{"formula": "PbGe2Si5", "sg": "Pmm2, no. 25", "xc": "SCAN+rVV10", "remark": "doubtful: the gap is so narrow that the bands may be crossed or inverted", "computed bandgap [eV]": 0.07}
{"formula": "C13H11Br2N2Sb", "sg": "Cm, no. 8", "case": "+1% biaxial strain in the (001) plane", "xc": "LDA", "computed bandgap [eV]": 1.92}
{"formula": "BaCuO6I", "sg": "P312, no. 149", "xc": "HSE", "remark": "doubtful: the run may have ended in a false, metastable or unconverged electronic or spin state", "computed bandgap [eV]": 0.00}
{"formula": "AuSbTe2", "sg": "Cmmm, no. 65", "xc": "HSE", "computed bandgap [eV]": 0.00}
{"formula": "AuCd2AlTe4", "sg": "I-42m, no. 121", "case": "on the lattice of AgCd2AlTe4", "xc": "LDA", "computed bandgap [eV]": 0.23}
{"formula": "UH2O4", "sg": "Cmce, no. 64", "case": "+1% biaxial strain in the (100) plane", "xc": "HSE", "computed bandgap [eV]": 3.96}
{"formula": "AgAuB2S4", "sg": "I-4, no. 82", "xc": "r²SCAN", "computed bandgap [eV]": 2.03}
{"formula": "eta-uranium trioxide", "case": "+1.8% shear strain between [100] and [010]", "xc": "SOGGA11-X", "computed bandgap [eV]": 6.17, "measured": "unstrained UO3 (Pm-3m): band gap = 2.17 eV (experimental value quoted from Idriss)"}
{"formula": "C10H5Cl2NO2", "sg": "P-1", "case": "at 3 GPa", "xc": "r2SCAN-L", "computed bandgap [eV]": 2.71}
{"formula": "SnSi5C6", "sg": "P-4m2, no. 115", "xc": "r²SCAN", "computed bandgap [eV]": 1.44}
{"formula": "silicon carbide (SiC)", "sg": "Pnnm, no. 58", "xc": "r2SCANh", "computed bandgap [eV]": 1.73, "measured": "SiC (6H): band gap = 3.0 eV (indirect, approximate)"}
{"formula": "Na2ScInCl6", "sg": "R3", "case": "R3 order with 50% unlike pairs", "xc": "HSE", "computed bandgap [eV]": 3.87}
{"formula": "MgMnW2O8", "sg": "P2, no. 3", "case": "spins 120° spiral", "xc": "PBEsol+U", "computed bandgap [eV]": 2.13}
{"formula": "ScSeF", "sg": "C2/m", "xc": "DSH", "computed bandgap [eV]": 3.14}
{"formula": "hcp Sn", "sg": "P63/mmc", "xc": "MS0", "computed bandgap [eV]": 0.00, "measured": "Sn (α (gray tin)): band gap = 0.0 eV"}
{"formula": "ScMnGa", "sg": "P4/nmm, no. 129", "xc": "HSE", "computed bandgap [eV]": 0.00}
{"formula": "C5H3I2N", "sg": "Fmm2", "case": "+1.5% uniaxial strain along [100], other dimensions held", "xc": "mTASK", "computed bandgap [eV]": 4.38}
{"formula": "Nb4B2TiSe", "sg": "P-6m2", "xc": "LAK", "computed bandgap [eV]": 0.00}
{"formula": "CaZnO2", "sg": "Pmmn, no. 59", "case": "-2.4% biaxial strain in the (001) plane", "xc": "HSE06@PBE", "computed bandgap [eV]": 4.38}
{"formula": "V2CoIn", "sg": "Immm, no. 71", "xc": "GGA-PBEsol", "computed bandgap [eV]": 0.00}
{"formula": "Sr2CrTaO6", "sg": "P4/mbm, no. 127", "case": "spins alternating (100) planes", "xc": "B1WC", "computed bandgap [eV]": 1.77}
{"formula": "C18H10Cl2O2Se2", "sg": "P-1, no. 2", "case": "at 2 GPa", "xc": "r2SCAN+rVV10", "computed bandgap [eV]": 1.15}
{"formula": "HfZrMo2O10", "sg": "P-1", "xc": "r2SCAN+D3(BJ)", "computed bandgap [eV]": 2.50}
{"formula": "chlorine (Cl)", "sg": "P2_1/c, no. 14", "xc": "HSE06+D3(BJ)", "computed bandgap [eV]": 3.61}